Simulation summary

At the HSE06@PBE level, a (10-10) slab of wurtzite aluminum arsenide in #186 (d_slab = 17.4 Å) shows a calculated smallest direct gap of 2.362 eV. When bulk AlAs (F-43m) is measured, the smallest direct gap is 3.0 eV (298 K).
At the DFT-PBE level, a (010) slab of NbVO5 in #8 (d_slab = 7.4 Å) shows an ionization potential of 7.1 eV.
At the DFT-PBE level, the (11-20) surface of MoP in P-6m2 (8.1 Å film) shows a surface energy of 2.4 J/m².
According to DFT-PBEsol, alpha-PbO2-type stannic oxide in #60 has a calculated smallest direct gap of 0.748 eV. Experiment gives SnO2 (Pbcn) a band gap of 3.74 eV (film, optical transmission).
At the HSE06@PBE level, a (11-20) slab of hexagonal cadmium selenide (d_slab = 4.3 Å) shows a calculated smallest direct gap of 2.968 eV. As measured, bulk CdSe (P63mc) has a band gap of 1.74 eV (300 K).
According to PBE0@PBE, fergusonite yttrium niobate in #15 has a calculated smallest direct gap of 6.468 eV. In the lab, it shows a band gap of 4.55 eV (monoclinic fergusonite, powder, UV-vis diffuse reflectance).
According to DFT-HSE06, the (010) surface of Hg2Zn3S4Se in Imm2 (5.9 Å film) has a calculated smallest direct gap of 2.026 eV.
According to DFT-PBEsol, a (0001)-oriented film of aluminum oxide (Al2O3) (approx. thickness 9 Å, Sc instead of the outermost Al) has a mean distance to the nearest neighbour of 1.846 Å, a height between the outermost atoms of 7.818 Å and a distance from a replaced site to the nearest atom of the rest of the film of 1.883 Å.
According to optB86b-vdW, the (11-20) surface of SnSiGe2 in R3m (8.4 Å film, hydrogen-capped) has an ionization potential of 4.7 eV.
According to DFT (LDA), a (111) slab of LuIn3 in #221 (d_slab = 10.4 Å) (remark: doubtful) has a density of states within about 0.2 eV of the Fermi level of 0.501 states/eV per atom.
According to PBE+D3, a (010) slab of SnGeO4 in #65 (d_slab = 6.6 Å) has an electron affinity of 6.6 eV.
According to MACE-MPA-0 (machine-learned potential), ScAuGe in #186 has a volume of 19 Å³ per atom. Experiment gives it a volume of 18.34 Å³/atom (diffraction).
According to HSE06@PBE, the (11-20) surface of Cd3Se2Te in P3m1 (6.7 Å film) has a calculated smallest direct gap of 2.101 eV.
According to DFT-PBE, a (101) slab of Pt3Al in #140 (d_slab = 8.9 Å) (remark: doubtful: it includes the strain energy of another functional's geometry) has a surface energy of 1.6 J/m².
According to DFT (LDA), a (110) slab of B2 LiAg (d_slab = 8.9 Å) has a work function of 3.6 eV.
According to HSE06@PBE, caesium oxide (Cs2O) in #166 has a calculated band gap of 1.8 eV. Experimentally, Cs2O (R-3m) has a band gap of 2.0 eV.
At the r2SCAN+D3(BJ) level, the (110) surface of beta-LiPb in Pm-3m (9.9 Å film) shows a work function of 3.5 eV.
At the DFT-PBEsol level, Hf2CN in #166 shows a density of states within about 0.2 eV of the Fermi level of 0.221 states/eV per atom and a mean Fermi velocity of 9.106 10⁵ m/s.
At the PET-OMat-S+D3(BJ) (machine-learned potential) level, a two-dimensional crystal of WSSe in #8 (1 layer thick) shows a formation energy of -0.7 eV per atom.
According to DFT-PBE, a (111) slab of AuBi2 in #225 (d_slab = 16.4 Å) has a calculated band gap of 0.0 eV.
At the rev-vdW-DF2 level, In on the Ge site (InGe) (site 2 of 2) in ScGe2SbTe5 in #156 (1 in every 8 substituted) shows a lattice constant a of 4.221 Å, a lattice constant c of 17.15 Å, a mean distance from the doped site to its 6 nearest neighbours of 3.094 Å and a change in volume per atom of 0.808 %.
At the PET-OMat-S (machine-learned potential) level, a neutral Fe vacancy (next to 8 Fe) in Fe3Si in Fm-3m (32-atom cell, Fe-rich) shows a formation energy of 1.6 eV.
At the PW91 level, a two-dimensional crystal of carbon (C) in #166 (1 layer thick) (remark: doubtful) shows a work function of 4.3 eV. As measured, C (graphene, P63/mmc) has a work function of 4.6 eV (monolayer).
According to DFT-r2SCAN, Al on the Ge site (AlGe) in A15 niobium-germanium (1 in every 8 substituted) has a lattice constant a of 5.148 Å, a mean distance from the doped site to its 12 nearest neighbours of 2.896 Å and a change in volume per atom of 0.245 %.
According to PBE+rVV10L, a two-dimensional crystal of 1T-titanium diselenide (layer count 2) has a work function of 5.4 eV.
According to vdW-DF-C09, boron nitride (BN) in #187 has a calculated band gap of 4.2 eV. In the lab, it shows an optical gap of 6.04 eV (deep-UV cryogenic micro-photoluminescence of the exciton).
At the DFT-r2SCAN level, the (11-20) surface of LaNiSnH2 in P63/mmc (4.4 Å film) shows a work function of 4.0 eV.
According to DFT-PBEsol, a (100) slab of In3P2Sb in #119 (d_slab = 4.4 Å) (remark: doubtful: it includes the strain energy of another functional's geometry) has a surface energy of 0.5 J/m².
According to PBE+D3(BJ), Sn on the Al site (SnAl) (site 2 of 2) in GaAl2N3 in #156 (1 in every 8 substituted) (remark: doubtful) has a net spin moment of the cell of 0.000 μB and a largest spin moment on one atom of 0.000 μB.
According to DFT-PBEsol, Sn substituting for Sb (site 3 of 3) in Ga2Al2AsSb3 in R3m (8.33% Sn) has a lattice constant a of 4.261 Å, a lattice constant c of 41.98 Å, a mean distance from the doped site to its 4 nearest neighbours of 2.621 Å and a change in volume per atom of 0.029 %.
At the DFT-PBE level, a (11-20) slab of Ge3C in #160 (d_slab = 7.2 Å) shows a density of states within about 0.2 eV of the Fermi level of 0.232 states/eV per atom.
At the DFT-r2SCAN level, a (110) slab of Fe2CoNiB2 in #42 (d_slab = 5.3 Å) shows a net magnetic moment of 1.1 μB per atom.